Within r2SCAN meta-GGA, Mn₂Fe₃Al₄ (P3̄m1) is found to have a mean density of states in a window of roughly ±0.2 eV centred on EF of 0.524 states/eV per atom, a spin polarisation in the vicinity of the Fermi level of -12.95 % and a largest atomic spin magnetic moment of 3.103 μ_B.
Zr₂CS MAX phase (P6₃/mmc) was studied in DFT-LDA, where its calculated Eg equals 0.0 eV. As measured, it has a band gap of 0 eV (211 MAX phase, hexagonal, metallic, no gap).